Simulation summary

| compound | space group | system | functional | remark | result | measured |
|---|---|---|---|---|---|---|
| Be4B | P4/nmm | - | revPBE | - | c33 300 GPa; c44 166 GPa; c66 106 GPa | - |
| filled skutterudite CeFe4P12 | Im-3 | - | AM05 | - | G (polycrystalline average) 145 GPa; Young's modulus (isotropic average) 344 GPa; isotropic Poisson ratio ν 0.187; c11 395 GPa; c12 78.1 GPa; c13 78.1 GPa | - |
| TiOBr | Pmmn | - | PBE+D3 | - | a 3.350 Å; cell parameter along the b axis 4.021 Å; c 7.889 Å | a = 3.485 Å (short in-plane axis, on the paper's own axes) |
| Ta2K3AsS11 | Cc | on the r2SCAN structure | r²SCAN with its own U and V | - | computed band gap E_g 2.2 eV | optical gap = 2.21 eV (powder, electronic absorption spectroscopy) |
| rock-salt NaBr | Fm-3m | on the r2SCAN+D4 structure | r²SCAN | of the electrons alone, at long wavelengths | optical index n 1.65; Δn 0.000 | refractive index = 1.641 (at 589 nm, 298 K) |
| spinel V2CuS4 | - | - | revTPSS | - | a 9.796 Å | a = 9.808 Å (295 K, powder X-ray diffraction) |
| hexagonal perovskite Nb4Ba5O15 | - | - | BEEF-vdW | - | cell volume per atom 15 A^3/atom | volume = 14.28 Å³/atom (298 K, diffraction) |
| GaTb4SbS9 | Aea2 | - | revPBE+D3 | - | cell volume per atom 21 A^3/atom | volume = 21.94 Å³/atom (293 K, diffraction) |
| Bi4Pd3Ce3 | I-43d | - | revPBE+D3 | - | cell volume per atom 24 A^3/atom | - |
| fluorite-type In2Au | - | - | vdW-DF3-opt2 | - | a 6.626 Å | a = 6.51 Å (CaF2 type) |
| xenotime-type LuPO4 | - | - | r²SCAN0 | - | G (polycrystalline average) 78.1 GPa; Young's modulus (isotropic average) 203 GPa; isotropic Poisson ratio ν 0.299; c11 316 GPa; c12 33.6 GPa; c13 110 GPa | shear modulus = 73.3 GPa (Hill average of elastic constants measured by Brillouin scattering), Young's modulus = 192.1 GPa (Hill average of elastic constants measured by Brillouin scattering), Poisson's ratio = 0.31 (Hill average of elastic constants measured by Brillouin scattering), C11 = 320 GPa (Brillouin scattering), C12 = 36 GPa (Brillouin scattering), C13 = 115 GPa (Brillouin scattering) |
| CaC2-type LaC2 | - | - | BEEF-vdW | - | formation energy -0.2 eV per atom | formation enthalpy = -17 kcal/mol (298 K) |
| CrF2 | P21/c | - | rVV10 | - | formation energy -2.3 eV per atom | formation enthalpy = -779.9 kJ/mol (298 K) |
| Mn2BaSb2 | I4/mmm | - | BLYP | - | cell volume per atom 29 A^3/atom | - |
| Nd2Te3 | Pnma | - | PBE0 | 4f levels left out | computed E_g^dir 1.00 eV | Nd2Te3 (Th3P4 type, I-43d): band gap = 0.6 eV |
| D022 Ni3V | - | - | optB88-vdW | - | net magnetization 0.0 μ_B/atom | - |